First-principles data

| Crystal | Symmetry | System | Theory | Mn⁴⁺ ²E emission energy [eV] |
|---|---|---|---|---|
| LiMg3NbO6 | #5 | ion: Mn4+ | a hybrid's calculation of manganese's light (HSE06 ΔSCF on r2SCAN+U's structure, scaled to measurement) | 1.86 |
| Ba3KO6Sb | #167 | - | a hybrid's calculation of manganese's light (HSE06 ΔSCF on r2SCAN+U's structure, scaled to measurement) | 1.86 |
| InAlSb2O8 | C2/c | ion: Mn4+ | a hybrid's calculation of manganese's light (HSE06 ΔSCF on r2SCAN+U's structure, scaled to measurement) | 1.80 |